| Compound | Symmetry | System | Functional | Remark | Result | experiment |
|---|---|---|---|---|---|---|
| B3 ZnO | - | +1% biaxial strain in the (111) plane | PBEsol on HSE06 bands + spin-orbit coupling | - | electron mobility averaged over all directions at room temperature 328.4 cm2/V·s; mean mobility of electrons parallel to the strained plane at room temperature 334.2 cm2/V·s; electron mobility μ<sub>e</sub> normal to the strain plane at room temperature 317.0 cm2/V·s | unstrained ZnO (zincite, P63mc): electron mobility = 200 cm²/(V s) (lattice mobility) |
| KNa<sub>2</sub>CuO<sub>2</sub> | I4mm | - | DFT-LDA | doubtful | harmonic average of the effective mass of holes over crystal directions 2.656 m_e | - |
| TiWCo<sub>6</sub> | P-6m2 | - | GGA-PBE | - | E<sub>form</sub> -0.15 eV per atom | - |
| IrCu | P4/mmm | - | DFT-LDA | - | E<sub>form</sub> 0.30 eV per atom | - |
| B1 HfN | - | +1.6% uniaxial strain along [110], other dimensions held | GGA-PBEsol | - | density of states within about 0.2 eV of the Fermi energy 0.306 states/eV per atom; average Fermi velocity 10.79 10⁵ m/s; Drude ħω_p (rms average over x, y and z) 9.204 eV; mean ρ<sub>0</sub> × λ over crystal directions 6.502 10⁻¹⁶ Ω m²; total energy per atom referenced to zero strain 4.378 meV/atom; uniaxial stress (tension positive) 7.510 GPa | HfN (Fm-3m): plasma energy = 7.3 eV (film, 295 K, Drude-Lorentz fit to published optical spectra) |
| rock-salt CsF | Fm-3m | at 3 GPa | GGA-PBE | - | cell volume per atom 25.6 Å³ per atom | CsF (Fm-3m) at ambient pressure: volume = 27.11 Å³/atom (diffraction) |
| α-LiAlO2 | R-3m | +0.8% biaxial strain in the (11-20) plane | GGA-PBE | - | total energy per atom referenced to zero strain 1.080 meV/atom; mean in-plane stress (negative in compression) 2.577 GPa | - |
| 3C-SiC | F-43m | - | MS2 | - | harmonic average of the effective mass of holes over crystal directions 0.500 m_e | hole mass = 0.45 m_e (3C) |